DFT results

crystal	space group	system	theory	remark	average volume per atom [Å3/atom]	expt.
rhombohedral FeCo$_{2}$	R3m, #160	under biaxial strain of -3% in the (10$\bar{1}$0) plane	SevenNet-l3i5 (machine-learned potential)	doubtful	11	-
tetragonal CaCoO$_{2}$	P4/mmm, #123	-	DFT-LDA	-	11	-
cubic ordered Ga$_{0.25}$In$_{0.75}$N	P$\bar{4}$3m, #215	-	DFT-LDA	-	14	-
orthorhombic Ti$_{3}$TaSi$_{8}$	C222, #21	-	optB86b-vdW	-	14	-
trigonal ordered Si$_{0.25}$Ge$_{0.75}$	P3m1, #156	under biaxial strain of +2% in the (0001) plane	Tersoff (force field)	-	23	-
orthorhombic Ni$_{2}$AuAg	Pmm2, #25	under uniaxial strain of -2% in the [100] direction	DFT (PBEsol)	-	14	-
tetragonal Sr$_{2}$RuNbO$_{6}$	I4/m, #87	-	DFT (PBEsol)	-	12	-
Ta4WN5	P-6m2	+1% uniaxial strain along [0001]	DFT (PBEsol)	-	11	-
Hf5S6Se4	Cm	-2% biaxial strain in the (001) plane	SevenNet-0+D3(BJ) (machine-learned potential)	-	22	-
tetragonal HfZrCN	P4/mmm, #123	-	BLYP	-	13	-
Hf2N	P42/mnm	+1.2% biaxial strain in the (110) plane	PET-OMat-S (machine-learned potential)	-	16	-
pyrite-type SnO$_{2}$	-	under biaxial strain of -1% in the (111) plane	CHGNet 0.3.0 (machine-learned potential)	-	11	unstrained SnO2 (P42/mnm): volume 11.92 Å³/atom (diffraction)
rhombohedral TaO$_{2}$	R3m, #160	-	PBE+D3(BJ)	-	12	TaO2 (I41/a): volume 11.31 Å³/atom (diffraction)
TiZr2N3	P-3m1	-	PET-OMAD-S (machine-learned potential)	-	11	-
Li2TiWO6	R3	-2.25% uniaxial strain along [0001]	PET-OMAD-S (machine-learned potential)	-	10	-
monoclinic ordered MgGe$_{0.5}$Si$_{0.5}$N$_{2}$	Pc, #7	under uniaxial strain of +1.2% in the [100] direction	PET-OMAD-S (machine-learned potential)	-	11	-
orthorhombic Hf$_{3}$W$_{5}$N$_{8}$	Pmm2, #25	-	PET-OMat-S (machine-learned potential)	-	11	-
monoclinic W$_{3}$Ge$_{2}$Si$_{4}$	Cm, #8	under biaxial strain of +2.25% in the (100) plane	r2SCAN meta-GGA	-	15	-
cubic Ta$_{3}$MoC$_{4}$	Pm$\bar{3}$m, #221	-	AM05	-	11	-
cubic Rb$_{2}$RuHgF$_{6}$	Fm$\bar{3}$m, #225	-	DFT (PBEsol)	-	21	-
rock-salt AgCl	Fm-3m	+1% biaxial strain in the (001) plane	GFN1-xTB (tight binding)	-	22	unstrained AgCl (Fm-3m): volume 21.33 Å³/atom (diffraction)
tetragonal PtPd$_{2}$NiSi$_{2}$	P$\bar{4}$m2, #115	under biaxial strain of +0.75% in the (100) plane	DFT (PBEsol)	-	15	-
SnWO5	Pm	-	DFT (PBEsol)	-	14	-
trigonal Mo$_{2}$Rh$_{3}$	P$\bar{3}$m1, #164	at a pressure of 5 GPa	DFT (PBEsol)	-	14	-